Calculations on CaGeZn (space group F-43m) (with the lattice vectors of CaZnSn) with GGA-PBEsol yield a computed band gap of 0.00 eV. With WC, we obtain for rocksalt OSr a computed band gap of 3.20 eV. As measured, OSr (Fm-3m) has a band gap of 5.7 eV.